First-principles data

| Compound | Symmetry | Method | Remark | Result | expt. |
|---|---|---|---|---|---|
| NaCrSi2O6 | C2/c, No. 15 | r2SCAN+rVV10 | the magnetic order is undecided | largest local moment 2.39 μB; spontaneous magnetization 0.34 T; energy of the lowest non-ferromagnetic order relative to the ferromagnetic state 0.0 meV per magnetic atom | ordered moment 2.3 μB (for Cr) |
| SrCrO3 | P4/mmm, No. 123 | r2SCAN+U | - | largest local moment 1.62 μB; spontaneous magnetization 0.00 T; energy of the lowest non-ferromagnetic order relative to the ferromagnetic state -58 meV per magnetic atom | SrCrO3 (tetragonal perovskite, P4/mmm): ordered moment 0.8 μB (for Cr, minority tetragonal phase) |
| CeGd2As3 | P-3m1 | r2SCAN | the magnetic order is undecided | largest local moment 7.04 μB; spontaneous magnetization 0.00 T; magnitude of the spin polarization at the Fermi level 0.0 %; energy of the lowest non-ferromagnetic order relative to the ferromagnetic state -3 meV per magnetic atom | - |
| TlBa2MnO5 | Ima2, No. 46 | r2SCAN+U | - | largest local moment 3.29 μB; spontaneous magnetization 0.00 T; energy of the lowest non-ferromagnetic order relative to the ferromagnetic state -40.2 meV per magnetic atom | - |
| K3Fe2Cl9 | C2 | r2SCAN+U+rVV10 | - | largest local moment 3.97 μB; spontaneous magnetization 0.00 T; energy of the lowest non-ferromagnetic order relative to the ferromagnetic state -56 meV per magnetic atom | - |
| Ca2MnTeO6 | R-3, No. 148 | r2SCAN+U | - | largest local moment 4.20 μB; spontaneous magnetization 0.00 T; energy of the lowest non-ferromagnetic order relative to the ferromagnetic state -19.4 meV per magnetic atom | - |
| Heusler Fe2TiAl | - | r2SCAN | - | largest local moment 1.88 μB; spontaneous magnetization 0.27 T; magnitude of the spin polarization at the Fermi level 67 %; energy of the lowest non-ferromagnetic order relative to the ferromagnetic state 64 meV per magnetic atom | Fe2TiAl (phase not stated): saturation moment per atom 0.0275 μB (4.2 K) |
| TiTc2O6 | P21/c, No. 14 | r2SCAN | - | largest local moment 1.57 μB; spontaneous magnetization 0.00 T; energy of the lowest non-ferromagnetic order relative to the ferromagnetic state -176 meV per magnetic atom | - |
| VO(OH)2 | Imm2, No. 44 | r2SCAN+U+rVV10 | the magnetic order is undecided | largest local moment 0.73 μB; spontaneous magnetization 0.00 T; energy of the lowest non-ferromagnetic order relative to the ferromagnetic state 0.0 meV per magnetic atom | - |
| Rb3Fe4Cl12 | R-3 | r2SCAN+U | - | largest local moment 4.02 μB; spontaneous magnetization 0.00 T; energy of the lowest non-ferromagnetic order relative to the ferromagnetic state -99 meV per magnetic atom | - |
| Cs2TcBr6 | Fm-3m, No. 225 | r2SCAN | - | largest local moment 2.23 μB; spontaneous magnetization 0.00 T; energy of the lowest non-ferromagnetic order relative to the ferromagnetic state -6 meV per magnetic atom | - |
| CdMnWBr7 | C2221, No. 20 | r2SCAN+U+rVV10 | - | largest local moment 4.53 μB; spontaneous magnetization 0.00 T | - |
| NpF4 | I422, No. 97 | HSE06 | - | largest local moment 2.65 μB; spontaneous magnetization 0.50 T; energy of the lowest non-ferromagnetic order relative to the ferromagnetic state 1 meV per magnetic atom | - |
| LiCu4FeO8 | R3m, No. 160 | r2SCAN | the magnetic order is undecided | largest local moment 2.27 μB; spontaneous magnetization 0.25 T; energy of the lowest non-ferromagnetic order relative to the ferromagnetic state -52 meV per magnetic atom | - |
| Fe6ZnGe6 | P6/mmm, No. 191 | r2SCAN | - | largest local moment 2.51 μB; spontaneous magnetization 0.00 T; magnitude of the spin polarization at the Fermi level 0.0 %; energy of the lowest non-ferromagnetic order relative to the ferromagnetic state -41 meV per magnetic atom | - |
| cobalt blue (CoAl2O4) | - | r2SCAN+U | - | largest local moment 2.50 μB; spontaneous magnetization 0.00 T; energy of the lowest non-ferromagnetic order relative to the ferromagnetic state -11 meV per magnetic atom | ordered moment 2.4 μB (spinel, powder, for Co, 1.6 K, zero-field 59Co NMR with measured hyperfine coupling) |